Formula  Space group  Case  Method  Remark  Result  measured
VMgO3  Cmcm, #63  +1.6% (100) biaxial strain  revTPSS  -  net moment 0.20 μB per atom  -
NbF4  I4/mmm  +2% uniaxial strain along [100]  vdW-DF2  -  density of states within about 0.2 eV of the Fermi level 0.507 states/eV per atom; energy relative to the unstrained cell 3.412 meV/atom; uniaxial stress, positive in tension 4.570 GPa  -
YRbF4  P4/mmm, #123  -  CAM-B3LYP  -  calculated band gap 11.25 eV  -
InAg3La2  Cm, #8  -  BLYP  -  density of states within about 0.2 eV of the Fermi level 0.759 states/eV per atom  -
Nb2Ta3TiN6  R32, #155  -  r2SCAN  -  resistivity from phonons at 300 K (in the basal plane) 46.51 μΩ cm; resistivity from phonons at 300 K (along c) 23.09 μΩ cm; electron-phonon coupling constant λ 0.359; electrons' mean free path at 300 K 5.927 nm  -
ordered Ge0.5Si3.5C  R3m, #160  -  PBEsol  -  density of states within about 0.2 eV of the Fermi level 0.110 states/eV per atom; shear modulus (Hill average) 57.42 GPa; Young's modulus (Hill average) 145.8 GPa; elastic constant C11 162.1 GPa; elastic constant C12 52.07 GPa; elastic constant C13 71.28 GPa  -
Sn2PbSrO6  Imm2, #44  -  HISS  -  calculated band gap 3.40 eV  -
Rb4AlGa3Si2Ge2  Imm2  +1.6% uniaxial strain along [001]  r²SCAN50  doubtful: the k-mesh, or the interpolation on it, may be too coarse  calculated band gap 2.30 eV  -
Cu2Hf3  I4/mmm, #139  at 4 GPa  HSEsol  -  volume 17.1 Å³ per atom  -
SiSe2  I-42d, #122  -  PBEsol  -  volume 25.5 Å³ per atom  SiSe2 (Ibam): volume 28.25 Å³/atom (diffraction)
scheelite-type MoBaO4  I41/a, #88  -  r2SCAN  -  volume 16.7 Å³ per atom  volume 16.67 Å³/atom (298 K, diffraction)
Cr3Rb3Se2S4  P1, #1  -  HSE06  -  calculated band gap 2.17 eV  -
SnCdLi2Te2Se2  Fmm2, #42  -  PBEsol  -  energy of formation -0.62 eV per atom  -
Mn2P  P4/nmm  -  LAK  not the ground state  density of states within about 0.2 eV of the Fermi level 0.506 states/eV per atom; spin polarisation near the Fermi level -21.09 %; largest spin moment on one atom 3.401 μB  Mn2P (hexagonal, P-62m): ordered moment 1.68 μB (for Mn, 4.2 K, Mn II site)
GaInB2N4  Amm2, #38  under uniaxial strain of +1.2% in the [010] direction  r2SCAN  -  volume 9.3 Å³ per atom  -
ordered MgS0.5Se0.5  P-4m2, #115  -  r2SCAN  without LO-TO splitting  top optical phonon 333 cm⁻¹  -